r2SCAN predicts that tetragonal As4 Be2 Ge1 Si1 (I-4, #82) has a calculated max. energy gap near E_F of 0.877 eV and a calculated energy gap between occupied and unoccupied states of 0.877 eV.

PBEsol predicts that the point defect As_Sn in hexagonal diamond Sn (1 out of 36) has a ΔE_sub of 0.46 eV.

PBE gives a (111)-cut slab of H2 Lu1 (roughly 14 Å in thickness, outermost H sites occupied by Br) a vertical distance between the top and bottom atoms of 15.24 Å and a nearest-neighbour distance from a substitution site to the rest of the slab of 2.809 Å.

PBEsol gives a neutral Ti vacancy (site 2 of 2) in HfTi3O8 (C222) (36-atom cell) (remark: doubtful) a total magnetic moment per cell of 4 Bohr magnetons and a max. atomic spin moment m_s of 0.924 Bohr magnetons.

WC predicts that tetragonal As1 Fe2(100) surface (P4/nmm, #129) (5.4 Å thick film) (remark: doubtful: it includes the strain energy of another functional's geometry) has a γ_surf of 2.19 J/m2.

HSE06@PBE predicts that rock-salt MgSe(001) surface (8.2 Å thick film) has a calculated E_g^dir of 3.214 eV. Measurements on bulk MgSe (zincblende, F-43m) find a band gap of 4.0 eV.

PBE gives monoclinic Nb2 W5(001) surface (C2/m, #12) (10.5 Å thick film) a DOS within ~0.2 eV of E_F of 0.835 states/eV per atom.

PBE predicts that orthorhombic F4 Mg1 Sr1(010) surface (Cmc21, #36) (22.1 Å thick film) has an average distance from each atom to its closest neighbor of 2.072 Å, a film thickness measured between the outermost atomic centers of 20.59 Å and a minimum interatomic distance of 1.953 Å.

PBEsol predicts that the neutral point defect Ni_i in rhombohedral Ni1 Pt1 Sn2 Zr2 (R3m, #160) (pure-element reservoirs, 24-atom supercell) has a formation energy of 0.58 eV.

PBEsol gives rhombohedral ordered Sc0.5In0.5N(10-10) surface (R-3m, #166) (5.6 Å thick film) a γ_surf of 2.58 J/m2.

r2SCAN gives the (110) surface of TaRu2Al (P4/mmm) (4.4 Å film) (remark: doubtful: it includes the strain energy of another functional's geometry) a γ_surf of 2.54 J/m2.

PBEsol gives rhombohedral C2 Ta1 Zr1(10-10) surface (R-3m, #166) (5.6 Å thick film) an average distance from each atom to its closest neighbor of 2.072 Å, a film thickness measured between the outermost atomic centers of 4.435 Å and a minimum interatomic distance of 1.989 Å.

MACE-MPA-0+D3(BJ) (machine-learned potential) predicts that a neutral Te vacancy in W2S2SeTe (P3m1) (24-atom cell, from the pure elements) has a formation energy of 1.16 eV.

PBE predicts that the neutral point defect Va_As in tetragonal As2 In3 P1 (I-4m2, #119) (-1.5% biaxial strain in the (001) plane, 30-atom supercell) (remark: doubtful: the moment doesn't fit the electron count, so bands are partly filled on this k-mesh) has a total magnetic moment per cell of 0.705 Bohr magnetons and a max. atomic spin moment m_s of 0.025 Bohr magnetons.

rSCAN gives tetragonal Al6 Ir1 Ni2 Ru3 (P4mm, #99) (remark: doubtful: the average over energy may be far from the value at the Fermi level itself, and can even change the other way) a DOS within ~0.4 eV of E_F of 0.350 states/eV per atom.

PBEsol gives the point defect Al_Ga (site 1 of 5) in monoclinic ordered GaP0.4As0.6 (Cm, #8) (1 out of 15) an a-axis length of 6.823 Å, a cell length b of 3.941 Å, a unit-cell parameter c of 16.23 Å, a mean dopant-site bond length (CN = 4) of 2.411 Å and a per-atom volume change ΔV/V_0 of 0.118 %.

PBE predicts that the neutral point defect Va_W in tetragonal ordered W0.5Mo0.5O3 (P4mm, #99) ((001) biaxial strain ε = -1.6%, 32-atom cell, relative to the pure elements) (remark: doubtful: it includes the strain energy of another functional's geometry) has a formation energy of 16.94 eV.

PET-MAD-S 1.6 (machine-learned potential) gives trigonal C1 Ge1 Si4 (P3m1, #156) a C44 of 58.37 GPa, a ν (Hill average) of 0.240, an empirically estimated Vickers hardness of 9.317 GPa, a longitudinal wave velocity of the polycrystalline aggregate of 7.583 km/s, a polycrystalline transverse sound velocity of 4.435 km/s and a θ_D^el of 565.3 K.

PBE gives hexagonal N1 W1(10-10) surface (P63mc, #186) (5.0 Å thick film) (remark: doubtful) a DOS within ~0.4 eV of E_F of 0.779 states/eV per atom.

r2SCAN predicts that a neutral Si vacancy (site 11 of 11) in GeSi11 (Cm) (36-atom cell, Ge-rich) (remark: doubtful) has a formation energy of 3.65 eV.

PBE+D3(BJ) gives the (0001) surface of low quartz (SiO2) (5.4 Å thick film) an ionization potential of 8.00 eV. Measurements on SiO2 (amorphous) find an ionisation energy of 9.4 eV.

HSE06@PBE gives a nanosheet of monoclinic ordered Sb2S1.5Te1.5 (C2/m, #12) (2 layers thick) a calculated E_g^dir of 0.642 eV.

LAK predicts that the point defect Ga_B in hexagonal ReB2 (1 out of 16) (remark: doubtful: it includes the strain energy of another functional's geometry) has a ΔE_sub of 3.63 eV.

r2SCAN predicts that 2H-BaCoO3 (P63/mmc) has an average volume per atom of 13.0 Å^3/atom. Experimentally, BaCoO3 (P-6m2) has a volume of 13.11 Å³/atom (diffraction).